Calculated properties

Formula	Symmetry	Case	Theory	Remark	Result	experiment
rhombohedral AgBa3SbO6	#167	-	r2SCAN	-	formation energy from the elements -2.28 eV per atom	-
cation-initiated GaIn3As2Sb2 on InAs under +0.8% strain	-	-	PBEsol	-	absolute value of the barrier strain 1.02 %	-
Mg(pyrazine)2SiF6 at +2% strain	-	-	r2SCAN-D4 geometry with van der Waals radii	-	PLD 3.70 Å	-
tetragonal CuTbSb2	#129	-	r2SCAN	-	volume 22.9 Å^3/atom	volume 22.33 Å³/atom (diffraction)
tetragonal Mo2MgS7	#113	-	r2SCAN+rVV10	-	density 2.56 g/cm3; decomposition energy ΔE_d (compound minus competing phases) 393 meV atom⁻¹; cohesive energy 4.08 eV per atom	-
Cl–Si–Si–Br dimers at +1.5% strain	-	-	PBE	-	destabilisation due to strain and steric congestion 0.08 eV per dimer; ionization energy 5.48 eV	-
cubic Tb2Na3K3Cl12	#230	-	r2SCAN+rVV10	-	formation energy from the elements -2.40 eV per atom	-
rhombohedral ordered In0.5Al0.5F3	#148	-	r2SCAN+rVV10	-	density 4.44 g/cm3; decomposition energy ΔE_d (compound minus competing phases) 3 meV atom⁻¹; cohesive energy 4.84 eV per atom	-
CCl3(CH3) system	-	-	Quantum ESPRESSO (B86bPBE-XDM)	-	E_lattice 44.7 kJ mol⁻¹; molar volume (V_M) 77.4 cm³/mol; density 1.72 g/cm3	-
SnSe, doped with 10^18.1 cm⁻³ Na, grown at 500 °C with anion share 1 and 10^−4 bar of hydrogen, annealed at 350 °C	-	-	VASP (PBEsol with hybrid band edges)	in holes, at the solubility limit	doping limit in cm⁻³ (log10) 20.05	-
tetragonal BeB2S4	#82	-	HSE06	-	calculated direct band gap 3.30 eV	-
orthorhombic SrBaLi2Sb2	#31	-	the study of doping limits (r2SCAN+rVV10, against HSE06's band edges)	-	p-type Fermi level limit above E_v -0.82 eV; n-type doping limit below the CBM -0.41 eV	-
tetragonal BeCu2S2	#92	-	r2SCAN	-	volume 16.1 Å^3/atom	-
monoclinic K4N2O7	#8	-	r2SCAN	-	net magnetic moment μ 0.00 Bohr magnetons per atom	-
orthorhombic YLaTe3	#70	-	r2SCAN+rVV10	-	net magnetic moment μ 0.00 Bohr magnetons per atom	-
double perovskite Ba2NaIO6	-	-	r2SCAN+rVV10	-	density 6.04 g/cm3; decomposition energy ΔE_d (compound minus competing phases) -87 meV atom⁻¹; cohesive energy 4.50 eV per atom	-
monoclinic MgLi2GeO4	#7	-	r2SCAN	-	calculated direct band gap 4.81 eV	MgLi2GeO4 (orthorhombic Pmn2_1, Pmn21): band gap 5.47 eV (powder, 300 K, diffuse reflectance spectroscopy)
CaCu2S2	P-3m1	-	r2SCAN	-	formation energy from the elements -1.10 eV per atom	-
triclinic Ga2BaGeSe6	#1	-	r2SCAN+rVV10	-	density 5.15 g/cm3; decomposition energy ΔE_d (compound minus competing phases) -6 meV atom⁻¹; cohesive energy 3.84 eV per atom	Ga2BaGeSe6 (trigonal, R3): density 5.201 g/cm³ (calculated from lattice parameters, X-ray)
LaScS3	Pnma	-	r2SCAN	-	net magnetic moment μ 0.00 Bohr magnetons per atom	-
monoclinic MoMgO3	#12	-	r2SCAN	-	formation energy from the elements -2.36 eV per atom	-
Ba2ScGaO5	Imma	-	r2SCAN	-	volume 15.3 Å^3/atom	-
tetragonal Pt2Si(101) surface	#139	-	r2SCAN+rVV10	-	surface energy σ 1.72 J/m^2	-
orthorhombic Al3BO6	#31	-	r2SCAN	-	net magnetic moment μ 0.00 Bohr magnetons per atom	-
cubic Ni3ScH	#221	-	r2SCAN+rVV10	-	density 7.27 g/cm3; decomposition energy ΔE_d (compound minus competing phases) 39 meV atom⁻¹; cohesive energy 4.61 eV per atom; total density of states (TDOS) at E_F 0.09 per eV per atom	-
trigonal Ac2KTe3(0001) surface	#164	same facet, different termination	r2SCAN	-	surface energy σ 0.49 J/m^2	-
cubic Ni3MgB	#221	-	r2SCAN	-	volume 11.2 Å^3/atom	-
HgIn2Se4	I-42m	-	LAK	-	calculated E_g,dir − E_g (LAK) 0.00 eV	-
monoclinic Ga15AlO32H16	#3	-	r2SCAN	-	shallow-donor binding energy in the hydrogenic effective-mass approximation 29.65 meV; donor Bohr radius 17.7 Å; static relative permittivity ε_r screening a point charge 13.7	-
rock-salt CaS	Fm-3m	-	r2SCAN	-	bulk modulus B_0 61 GPa	bulk modulus 64 GPa
SrBe3O4	P-62c	-	r2SCAN	-	net magnetic moment μ 0.00 Bohr magnetons per atom	-
orthorhombic Au2ThY(001) surface	#38	-	r2SCAN	-	surface energy σ 1.03 J/m^2	-